{"formula": "rhombohedral Tl₄C₃", "sg": "R-3m", "xc": "PET-OMat-S (machine-learned potential)", "remark": "without LO-TO splitting", "highest-frequency Γ mode without LO–TO splitting [1/cm]": 406}
{"formula": "hexagonal SrGaSn", "sg": "P6₃/mmc", "xc": "PBEsol", "lowest optical phonon frequency at Γ (imaginary shown as negative) [1/cm]": 38.74}
{"formula": "LaLuAl2O6", "sg": "Pmma", "xc": "HSE06@PBE", "calculated energy gap [eV]": 6.03}
{"formula": "trigonal ZrSi₅C₆", "sg": "P3m1", "xc": "GFN1-xTB (tight binding)", "hole conductivity effective mass (directional harmonic mean) [m_e]": 1.250, "c11 [GPa]": 347.4, "c12 [GPa]": 111.0, "c13 [GPa]": 81.37, "c33 [GPa]": 345.5}
{"formula": "cubic Li₈S₃O", "sg": "Pm-3m", "xc": "PBE0@PBE", "calculated energy gap [eV]": 4.74}
{"formula": "trigonal Cs₄BiTaBr₁₂", "sg": "P-3m1", "xc": "PET-MAD-S 1.6+D3(BJ) (machine-learned potential)", "Hill-averaged shear modulus G_H [GPa]": 7.24, "isotropic Young's modulus in the Voigt–Reuss–Hill (VRH) scheme [GPa]": 17.94, "c11 [GPa]": 23.92, "c12 [GPa]": 6.52, "c13 [GPa]": 5.36, "c33 [GPa]": 20.73}
{"formula": "cubic silicon nitride", "sg": "Fd-3m", "case": "fixed Ge₃N₄ cell", "measured": "unstrained Si3N4 (cubic spinel, Fd-3m): band gap = 4.8 eV (powder, soft X-ray absorption and emission spectroscopy)", "xc": "HSE06@PBE", "calculated direct gap E_g,dir [eV]": 3.877}
{"formula": "Fe2PtNi2", "sg": "Cm", "case": "+3% biaxial strain in the (001) plane, other dimensions held", "xc": "MACE-MPA-0 (machine-learned potential)", "E_strain [meV per atom]": 26.70, "mean biaxial stress (tension positive) [GPa]": 10.65}
{"formula": "SbBN2", "sg": "Cm", "xc": "LDA", "calculated energy gap [eV]": 0.00}
{"formula": "hexagonal NbAlN₂", "sg": "P-6", "xc": "PBEsol", "mean density of states in a window of roughly ±0.4 eV centred on E_F [states/eV per atom]": 0.224}
{"formula": "monoclinic LiBiV₂O₇", "sg": "C2", "xc": "MACE-MPA-0 (machine-learned potential)", "lowest optical phonon frequency at Γ (imaginary shown as negative) [1/cm]": 76.30}
{"formula": "monoclinic Ti₂NiAl₅", "sg": "P2", "xc": "PBE", "average volume per atom [Å³ per atom]": 15.5}
{"formula": "rhombohedral YAlPAs", "sg": "R3m", "xc": "LDA", "remark": "without LO-TO splitting", "highest-frequency Γ mode without LO–TO splitting [1/cm]": 358}
{"formula": "L12-ordered NiPt₃", "xc": "PBEsol", "mean density of states in a window of roughly ±0.2 eV centred on E_F [states/eV per atom]": 1.582, "spin polarization ratio near the Fermi energy [%]": -43.95, "Hill-averaged shear modulus G_H [GPa]": 99.29, "isotropic Young's modulus in the Voigt–Reuss–Hill (VRH) scheme [GPa]": 265.4, "c11 [GPa]": 368.8, "c12 [GPa]": 221.4}
{"formula": "In3AlSb3As", "sg": "Pmmm", "xc": "PBE", "enthalpy of formation [eV per atom]": 0.01}
{"formula": "trigonal Cd₂PI", "sg": "P3m1", "case": "-2.4% biaxial strain in (0001), no Poisson relaxation", "xc": "LDA", "remark": "without LO-TO splitting", "highest-frequency Γ mode without LO–TO splitting [1/cm]": 321}
{"formula": "CuGaS2", "sg": "Amm2", "xc": "LAK", "remark": "doubtful: it includes the strain energy of another functional's geometry", "enthalpy of formation [eV per atom]": -0.70}
{"formula": "cubic TaZn₂", "sg": "Fd-3m", "case": "uniaxial strain ε = -1% along [111]", "xc": "PBE", "average volume per atom [Å³ per atom]": 14.8}
{"formula": "SrTiO3", "sg": "P4mm", "measured": "SrTiO3 (Pm-3m): density = 5.12 g/cm³ (293 K)", "xc": "PBEsol", "volumetric mass density [g/cm3]": 5.146, "average nearest-neighbor distance [angstrom]": 2.077, "cell length a [angstrom]": 3.893, "c-axis length [angstrom]": 3.906, "closest interatomic contact involving titanium [angstrom]": 1.888}
{"formula": "tetragonal Fe₂CoPd", "sg": "P4/mmm", "xc": "WC", "mean density of states in a window of roughly ±0.2 eV centred on E_F [states/eV per atom]": 0.747, "Fermi velocity averaged over the Fermi surface [10⁵ m/s]": 3.341, "spin polarization ratio near the Fermi energy [%]": -60.01, "maximum spin magnetic moment on a single atom [μB]": 2.807}
{"formula": "RuPBr", "sg": "P-6m2", "xc": "LDA", "mean density of states in a window of roughly ±0.2 eV centred on E_F [states/eV per atom]": 1.017, "spin polarization ratio near the Fermi energy [%]": -16.62, "maximum spin magnetic moment on a single atom [μB]": 1.437}
{"formula": "hexagonal Cu₆Ir₃Pt", "sg": "P-6m2", "case": "biaxially strained by +1.2% in the (0001) plane", "xc": "PET-OMAD-S (machine-learned potential)", "average volume per atom [Å³ per atom]": 13.0}
{"formula": "cubic Y₄PSe₃", "sg": "Pm-3m", "xc": "PBE", "bulk modulus B [GPa]": 82}
{"formula": "TiCoPtRu", "sg": "Pmmm", "xc": "PBE", "enthalpy of formation [eV per atom]": -0.49}
{"formula": "trigonal ordered In₀.₅Ga₀.₅P", "sg": "P3m1", "case": "uniaxial strain ε = +1% along [11-20]", "measured": "unstrained In0.5Ga0.5P (alloy, F-43m): band gap = 1.85 eV (direct)", "xc": "GW (G0W0@PBE)", "calculated direct gap E_g,dir [eV]": 1.280}
{"formula": "orthorhombic CrMoNi₆", "sg": "Pmm2", "xc": "PET-OMat-S (machine-learned potential)", "enthalpy of formation [eV per atom]": -0.05}
{"formula": "rock-salt PbSe", "sg": "Fm-3m", "case": "+1% biaxial strain in the (111) plane, other dimensions held", "xc": "MACE-MPA-0 (machine-learned potential)", "E_strain [meV per atom]": 1.788, "mean biaxial stress (tension positive) [GPa]": 0.930}
{"formula": "trigonal ordered In₀.₅Al₀.₂₅Ga₀.₂₅As", "sg": "P3m1", "case": "under 6 GPa pressure", "xc": "HSE06", "calculated direct gap E_g,dir [eV]": 1.227}
{"formula": "tetragonal Sc₂V₂PtCu", "sg": "P4/mmm", "case": "under 4 GPa pressure", "xc": "PBEsol", "cell length a [angstrom]": 3.031, "c-axis length [angstrom]": 10.12, "volumetric mass density [g/cm3]": 8.046, "average nearest-neighbor distance [angstrom]": 2.688, "shortest Cu–X distance (X in the first shell) [angstrom]": 2.756, "largest Cu–ligand distance in the first coordination shell [angstrom]": 3.031}
{"formula": "trigonal ordered Cd₀.₅Zn₀.₅O", "sg": "P3m1", "xc": "r2SCAN", "cell length a [angstrom]": 3.390, "c-axis length [angstrom]": 5.649, "volumetric mass density [g/cm3]": 6.197, "average nearest-neighbor distance [angstrom]": 2.021}
{"formula": "orthorhombic MnFe₂Ni₅", "sg": "C222", "case": "biaxially strained by +2% in the (001) plane", "xc": "LDA", "mean density of states in a window of roughly ±0.2 eV centred on E_F [states/eV per atom]": 1.045, "spin polarization ratio near the Fermi energy [%]": -33.07, "maximum spin magnetic moment on a single atom [μB]": 2.759}
{"formula": "tetragonal In₂AlAs₃", "sg": "I-4m2", "xc": "HSE06@PBE", "calculated direct gap E_g,dir [eV]": 0.979}